Calculated properties

At the PET-MAD-S 1.6 (machine-learned potential) level, NbMoTe3 [P21/m] shows an energy of formation of -0.33 eV per atom.
At the PBE+D3(BJ) level, HfTe2 (hafnium ditelluride) [P-3m1] shows an energy of formation of -0.82 eV per atom.
At the PET-MAD-S 1.6+D3(BJ) (machine-learned potential) level, ordered In0.5Ga0.5Sb [Cm] (Cm configuration, 54% heteroatomic pairs) shows an energy of formation of -0.18 eV per atom.
At the DFT (LDA) level, Ge2SSe [R-3m] shows an energy of formation of -0.27 eV per atom.
At the DFT-PBE level, a 2D form of Ga2SeTe2 shows an energy of formation of -0.21 eV per atom.
According to DFT-PBE, TaSiC2 [P3m1] has an energy of formation of 0.00 eV per atom.
According to PET-OMat-S (machine-learned potential), AgInSTe [I212121] has an energy of formation of -0.35 eV per atom.
According to SevenNet-l3i5 (machine-learned potential), Ba2ZrRuO6 [P4/mmm] has an energy of formation of -2.46 eV per atom.
At the PBE+U level, Na3Ag2V2F13 [C2/m] shows an energy of formation of -2.66 eV per atom.
At the DFT-PBE level, ordered K0.5Rb0.5SnI3 [P4/mmm] shows an energy of formation of -0.99 eV per atom.
According to DFT-r2SCAN, SrLa2HfO6 [P21/c] (remark: doubtful: it includes the strain energy of another functional's geometry) has an energy of formation of -3.68 eV per atom.
At the PBE+D3(BJ) level, AlB3P4 [Imm2] shows an energy of formation of 0.24 eV per atom.
According to DFT-PBE, AgGaS2 (silver thiogallate) [R3m] has an energy of formation of -0.33 eV per atom. When AgGaS2 (I-42d) is measured, the formation enthalpy is -0.7846 eV/atom (298 K, EMF).
According to DFT (LDA), AlB5N6 [P3m1] (remark: doubtful: it includes the strain energy of another functional's geometry) has an energy of formation of -1.14 eV per atom.
At the DFT (LDA) level, HfV2MoN4 [P2/m] (remark: doubtful: it includes the strain energy of another functional's geometry) shows an energy of formation of -1.57 eV per atom.
According to PET-OMat-S (machine-learned potential), PbSi4Ge5 [R3m] has an energy of formation of 0.13 eV per atom.
According to PBE+U, Ba2EuGd4O9 [R3] has an energy of formation of -3.50 eV per atom.
According to DFT-PBE, Co3Ni4Fe [P2/m] has an energy of formation of -0.01 eV per atom.
According to DFT-PBE, In3Ni2 [P-3m1] has an energy of formation of -0.17 eV per atom. Experiment gives In3Ni2 (P-3m1) a formation enthalpy of -103.6 kJ/mol (298.15 K, experimental value quoted from Schmid).
At the DFT (LDA) level, Pb2SnSe2Te [I4/mmm] shows an energy of formation of -0.43 eV per atom.
At the PET-OMAD-S (machine-learned potential) level, B5N2P3 [Imm2] shows an energy of formation of -0.44 eV per atom.
At the DFT (LDA) level, TiReS4 [P-6m2] shows an energy of formation of -0.92 eV per atom.
According to revPBE, ScAl2N3 [P3m1] (remark: doubtful: it includes the strain energy of another functional's geometry) has an energy of formation of -1.25 eV per atom.
At the vdW-DF-cx level, FeCoPtNi [Pmmm] shows an energy of formation of -0.13 eV per atom.
At the DFT-PBEsol level, VMoC2 [R-3m] shows an energy of formation of -0.24 eV per atom.
According to revPBE, YTe (yttrium monotelluride) [P63/mmc] has an energy of formation of -1.32 eV per atom.
At the DFT-PBE level, TaMoCN [P3m1] shows an energy of formation of -0.44 eV per atom.
According to DFT-PBE, WHfSe2Te2 [P-6m2] (remark: doubtful: it includes the strain energy of another functional's geometry) has an energy of formation of -0.60 eV per atom.
At the PET-OMat-S (machine-learned potential) level, TaNbMo2C2 [P3m1] (P3m1 order with 10% unlike pairs) shows an energy of formation of -0.36 eV per atom.
At the PET-OMAD-S (machine-learned potential) level, ordered In0.8Al0.2P0.4As0.6 [R3m] shows an energy of formation of -0.23 eV per atom.
At the DFT (LDA) level, LiAlO2 (lithium aluminum oxide) [P41212] (remark: doubtful: it includes the strain energy of another functional's geometry) shows an energy of formation of -2.98 eV per atom. In experiments on it, the formation enthalpy is -1190 kJ/mol (298 K, Kubaschewski's thermochemical tables).
At the DFT-PBE level, HfSi4C5 [Cm] shows an energy of formation of -0.15 eV per atom.